First-principles data

[r2SCAN+U+rVV10] F12 Mn1 Ta2 (P-1): manganese site moment = 4.26 Bohr magnetons
[r²SCAN] Ta2FeRh9 (P4/mmm): iron site moment = 3.42 Bohr magnetons
[r²SCAN] ThCo2Si2 (I4/mmm): thorium site moment = -0.04 Bohr magnetons, cobalt site moment = 0.82 Bohr magnetons
[r²SCAN] O20 Rh1 Ru4 Sr10 (I4/m): rhodium site moment = 0.20 Bohr magnetons, ruthenium site moment = 1.17 Bohr magnetons
[r2SCAN+rVV10] Ba1 Bi1 La1 (I4/mmm): barium site moment = 0.05 Bohr magnetons, lanthanum site moment = 0.42 Bohr magnetons
[r²SCAN] Mn1 Pd2 V1 (P4/mmm): vanadium site moment = -2.13 Bohr magnetons, manganese site moment = 3.87 Bohr magnetons, palladium site moment = 0.10 Bohr magnetons
[r²SCAN] Ga3 Mo1 Ni12 (P4/mmm): molybdenum site moment = -0.04 Bohr magnetons
[r²SCAN] Li2 Mn1 Se4 V1 (P2/m): manganese site moment = 3.98 Bohr magnetons, vanadium site moment = 1.87 Bohr magnetons
[r2SCAN+U] Ba4 K1 Np3 O12 (R-3): neptunium site moment = 1.71 Bohr magnetons
[r²SCAN] Ce1 Pd2 Sn4 (Cmcm): cerium site moment = 1.04 Bohr magnetons
[r²SCAN] Ba2 La1 O6 Re1 (Fm-3m): lanthanum site moment = 0.03 Bohr magnetons, rhenium site moment = 0.90 Bohr magnetons
[r²SCAN] Heusler Co2TiSn: cobalt site moment = 1.25 Bohr magnetons, titanium site moment = -0.23 Bohr magnetons; vs experimental value: ordered moment 1.03 μB (for Co, Moment per Co)